Simulation summary

Calculations on FeO in #109 with r²SCAN+U yield a volume of 10.0 Å³ per atom. Experimentally, FeO (R-3m) has a volume of 10.05 Å³/atom (10 K, diffraction).
With r²SCANh, we obtain for ZnBeGe2N4 in Amm2 a volume of 10.2 Å³ per atom.
Calculations on Tl3VSe4 in #217 with DFT-PBE yield a volume of 30.9 Å³ per atom.
With r²SCAN+rVV10, we obtain for KAgAuP3 in #9 a volume of 21.1 Å³ per atom.